PBE run on Al1 H6 Li1 Na2 (space group Fm-3m, #225), -1% uniaxial strain along [110] (remark: doubtful) finished: conduction-band effective mass = 0.55 m0
PBEsol run on Cd3 Hg1 Te6 Zn2 (space group P3m1, #156), at 6 GPa finished: calculated lowest direct band-gap energy E_dir = 0.502 eV
AM05 run on L12 Pt₃Ga (space group Pm-3m, #221) finished: calculated E_gap = 0.00 eV
MACE-MPA-0 (machine-learned potential) run on Cr1 Cs1 S2 (space group R-3m, #166) finished: mean atomic volume = 22.9 Å³ per atom
MACE-MPA-0 (machine-learned potential) run on FePd (space group Pm-3m) (remark: not the ground state) finished: elastic constant C11 = 97.24 GPa, elastic constant C12 = 172.5 GPa, elastic constant C44 = 92.27 GPa
PBE run on Ag1 Al4 Pd1 (space group P4/mmm, #123), on the lattice of PdCuAl4 finished: electronic density of states near the Fermi level (within about 0.2 eV) = 0.317 states/eV per atom
PBEsol run on Mg1 O2 Zn1 (space group P-6m2, #187) finished: mean atomic volume = 11.2 Å³ per atom
rev-vdW-DF2 run on L12 Pd₃Sn, +1% uniaxial strain along [111] finished: strain energy = 0.972 meV per atom, uniaxial stress σ (positive in tension) = 1.944 GPa
PBEsol run on Hg1 O2 Pt1 (space group P2₁/c, #14), +2% uniaxial strain along [010] finished: unit-cell parameter a = 4.940 Å, lattice parameter b = 4.553 Å, lattice constant c = 5.393 Å, crystallographic density Dx = 11.89 g/cm³, average nearest-neighbor distance = 2.033 Å, shortest O nearest-neighbour distance = 1.994 Å
r2SCAN run on C1 Ta1 (space group F-43m, #216) finished: electronic density of states near the Fermi level (within about 0.2 eV) = 0.320 states/eV per atom, Fermi velocity averaged over the Fermi surface = 7.598 10⁵ m/s
PET-OMAD-S (machine-learned potential) run on monoclinic K₂SnBr₆ finished: E_f = -1.32 eV/atom [experimental value: formation enthalpy = -1214 kJ/mol (at 298 K, by solution calorimetry)]
PBE run on Ga5 In1 Sb6 (space group Cm, #8) finished: mean atomic volume = 31.6 Å³ per atom
PBEsol run on Hf1 N4 Ti3 (space group P4/mmm, #123) finished: E_f = -1.87 eV/atom
PBE run on w-AlN finished: longitudinal wave velocity of the polycrystalline aggregate = 10.55 km/s, transverse elastic wave velocity in the polycrystal = 6.158 km/s, elastic-constant Debye temperature TD = 924.8 K [experimental value: longitudinal speed of sound = 10.45 km/s (ceramic, sintered, 4-6 um grains, 1-2% voids), transverse speed of sound = 6.27 km/s (ceramic, density 3.23 g/cm3), Debye temperature = 950 K (wurtzite, 0 K, calorimetric)]
SCAN run on Ge7 Si3 (space group R3m, #160), -3% uniaxial strain along [11-20] finished: calculated E_gap = 0.24 eV
GW (G0W0@PBE) run on InGaS2 (space group P-3m1), +1.5% biaxial strain in the (0001) plane finished: calculated E_gap = 1.57 eV